Computed values

Crystal & Symmetry & Theory & Cell volume per atom [Å³/atom] & experimental value \\
\hline
PdPtTlIn & Cmcm & DFT (PBEsol) & 18.7 & - \\
PbAl4O7 & C2/c & r2SCAN meta-GGA & 13.2 & - \\
BaCu$_{2}$GeSe$_{2}$S$_{2}$ & P3$_{1}$21 & HSE06 hybrid DFT & 23.6 & - \\
Lu$_{2}$Sn$_{2}$O$_{7}$ & Fd$\bar{3}$m & r2SCAN meta-GGA & 12.4 & - \\
Ga2SbAsSe2 & Pbam & r2SCAN meta-GGA & 27.4 & - \\
MnReO$_{5}$ & C2/c & r2SCAN meta-GGA & 14.9 & - \\
Na$_{20}$Ag$_{4}$PbGe$_{7}$Se$_{28}$ & P1 & HSEsol & 25.5 & - \\
Ti9S10 & Cm & r2SCAN meta-GGA & 15.7 & - \\
LiCa$_{3}$YMg$_{3}$SeS$_{7}$ & R3m & r2SCAN meta-GGA & 20.6 & - \\
NdTaO$_{4}$ & P2$_{1}$/c & r2SCAN meta-GGA & 13.2 & NdTaO4 (C2/c): volume 13.12 Å³/atom (diffraction) \\
Sr8Bi3AsTe2 & C2 & r2SCAN+rVV10 & 35.1 & - \\
Cs$_{8}$Li$_{5}$Cu$_{3}$Te$_{8}$ & P$\bar{6}$m2 & HSE06+D3 & 33.4 & - \\
BiCuSe$_{2}$ & P3m1 & r2SCAN+rVV10 & 24.0 & - \\
AuTlSb & Pna2$_{1}$ & r2SCAN+rVV10 & 26.2 & - \\
ScZr$_{3}$C$_{3}$Br$_{2}$ & P2/m & DFT (PBEsol) & 16.7 & - \\
BiNb$_{2}$S$_{4}$ & R$\bar{3}$m & r2SCAN+rVV10 & 20.5 & - \\